{"compound": "Bi2TiZr2Mg", "space_group": "Immm", "system": "under biaxial strain of +2% in the (001) plane, other dimensions fixed", "method": "PBE", "mean distance to the closest neighbouring atom [angstrom]": 3.034, "d_min(Ti–first shell) [angstrom]": 3.109, "longest center-to-vertex distance in the Ti coordination polyhedron [angstrom]": 3.132}
{"compound": "hexagonal potassium bismuthide", "space_group": "P63/mmc", "experiment": "volume = 45.17 Å³/atom (diffraction)", "method": "PBEsol", "mean atomic volume [A^3/atom]": 42.1}
{"compound": "Mg3Zn2O5", "space_group": "Immm", "method": "MACE-MPA-0 (machine-learned potential)", "bulk modulus [GPa]": 159}
{"compound": "NbSiC2", "space_group": "R3m", "method": "PBE", "ΔEf [eV atom⁻¹]": 0.10}
{"compound": "SrZrO3 (strontium zirconate)", "space_group": "P4mm", "experiment": "SrZrO3 (Pnma): volume = 13.79 Å³/atom (diffraction)", "method": "PBE", "mean atomic volume [A^3/atom]": 14.6}
{"compound": "SnSiO4", "space_group": "I41md", "system": "+1.2% equibiaxial strain in (001)", "method": "PBEsol", "average electron effective mass [m0]": 0.27}
{"compound": "ZrHfS4", "system": "two-dimensional crystal", "method": "MACE-MPA-0 (machine-learned potential)", "remark": "without LO-TO splitting", "ω_max(Γ) [cm-1]": 313}
{"compound": "ScGe2SbSe5", "space_group": "P3m1", "method": "LDA", "average electron effective mass [m0]": 0.58}
{"compound": "Mn2BiTiO6", "space_group": "R3", "method": "SevenNet-0 (machine-learned potential)", "remark": "without LO-TO splitting", "ω_max(Γ) [cm-1]": 587}
{"compound": "FeRu", "space_group": "Pm-3m", "method": "r2SCAN", "electronic DOS in a window of about ±0.2 eV centered on the Fermi energy [states/eV per atom]": 1.098, "avg. Fermi velocity vF [10⁵ m/s]": 3.232, "spin polarization around the Fermi energy [%]": 64.35, "maximum local spin moment [μB]": 3.118}
{"compound": "Nb2HfN3", "space_group": "I4/mmm", "system": "+1% equibiaxial strain in (110)", "method": "r2SCAN", "perpendicular strain ε⊥ along the (110) normal [%]": -0.384}
{"compound": "Sn2Pd3Ag3", "space_group": "Pmm2", "method": "AM05", "electronic DOS in a window of about ±0.2 eV centered on the Fermi energy [states/eV per atom]": 0.378}
{"compound": "Rh3Ge2Se2", "space_group": "R-3m", "method": "r2SCAN", "electronic DOS in a window of about ±0.2 eV centered on the Fermi energy [states/eV per atom]": 0.370, "GH [GPa]": 57.91, "modulus of elasticity (Hill average) [GPa]": 149.5, "single-crystal elastic constant C11 [GPa]": 198.5, "single-crystal elastic constant C12 [GPa]": 76.79, "single-crystal elastic constant C13 [GPa]": 75.99}
{"compound": "TiIr2PdSi4", "space_group": "Pm", "method": "PBEsol", "ΔEf [eV atom⁻¹]": -0.50}
{"compound": "Sc2YN3", "space_group": "I4/mmm", "method": "r2SCAN", "theoretical band gap Eg [eV]": 0.40}
{"compound": "AlRuTi2", "space_group": "P4/mmm", "method": "BLYP", "remark": "doubtful: it includes the strain energy of another functional's geometry", "ΔEf [eV atom⁻¹]": -0.46}
{"compound": "Mn2ReCSn", "space_group": "P4/mmm", "system": "-0.5% equibiaxial strain in (001)", "method": "SCAN", "net magnetization [μB/atom]": 1.01}
{"compound": "rock salt niobium carbide", "space_group": "Fm-3m", "method": "PBEsol", "electronic DOS in a window of about ±0.2 eV centered on the Fermi energy [states/eV per atom]": 0.360, "avg. Fermi velocity vF [10⁵ m/s]": 8.205}
{"compound": "rock salt sodium bromide", "experiment": "volume = 26.65 Å³/atom (305 K, diffraction)", "method": "MACE-MPA-0 (machine-learned potential)", "mean atomic volume [A^3/atom]": 27.6}
{"compound": "W2Nb2S7Se", "space_group": "Pm", "system": "uniaxial [100] strain of -3.6%, laterally clamped", "method": "PBE+D3(BJ)", "E_strained − E_unstrained [meV atom⁻¹]": 15.46, "applied uniaxial stress (σ > 0 for tension) [GPa]": -7.839}
{"compound": "Li3CsO2", "space_group": "P-3m1", "method": "PBE", "remark": "doubtful", "mean atomic volume [A^3/atom]": 22.4}
{"compound": "wurtzite AlP", "space_group": "P63mc", "experiment": "AlP (F-43m): static permittivity = 9.8 (compilation)", "method": "PBEsol", "static k value": 10.6}
{"compound": "HgCs2S2", "space_group": "Pbam", "system": "+1.2% equibiaxial strain in (010)", "method": "PBEsol", "theoretical band gap Eg [eV]": 2.24}
{"compound": "NaK2Cl3", "space_group": "P3m1", "system": "P3m1 chemical order, 33% hetero-pairs", "method": "PBEsol", "remark": "doubtful: it includes the strain energy of another functional's geometry", "relative energy vs. the P-3m1 ordering with 33% heteroatomic pairs [meV atom⁻¹]": -0.016}
{"compound": "Sc2GeSb2Se7", "space_group": "P-3m1", "system": "+0.75% equibiaxial strain in (0001)", "method": "GLLB-SC", "theoretical smallest direct gap [eV]": 0.828}
{"compound": "ReMoTe4", "system": "two-dimensional crystal, uniaxial strain of +1.6% parallel to the shortest primitive vector", "method": "PBEsol", "electronic DOS in a window of about ±0.2 eV centered on the Fermi energy [states/eV per atom]": 0.371, "E_strained − E_unstrained [meV atom⁻¹]": 2.282, "uniaxial membrane stress (negative in compression) [N/m]": 1.379}
{"compound": "2H-BaMnO3", "space_group": "P63/mmc", "system": "at 3 GPa", "method": "PBE", "remark": "not the ground state", "theoretical band gap Eg [eV]": 0.22}
{"compound": "HfN (hafnium nitride)", "space_group": "Fm-3m", "system": "keeping the HfC lattice", "method": "PET-OMAD-S (machine-learned potential)", "remark": "without LO-TO splitting", "ω_max(Γ) [cm-1]": 442}
{"compound": "BaSi2 (barium disilicide)", "space_group": "P-3m1", "system": "keeping the CaSi2 lattice", "method": "WC", "frequency of the lowest Γ-point optical mode (negative values denote imaginary frequencies) [cm-1]": 181.6}
{"compound": "Ti2TaBa3O9", "space_group": "Cmmm", "method": "PBEsol", "longest center-to-vertex distance in the Ti coordination polyhedron [angstrom]": 2.044}
{"compound": "MoWSTe3", "space_group": "P3m1", "system": "uniaxial [1-100] strain of +2%, laterally clamped", "method": "rVV10", "remark": "without LO-TO splitting", "ω_max(Γ) [cm-1]": 354}
{"compound": "CSi3", "space_group": "C2/m", "method": "PET-OMAD-S (machine-learned potential)", "mean atomic volume [A^3/atom]": 15.3}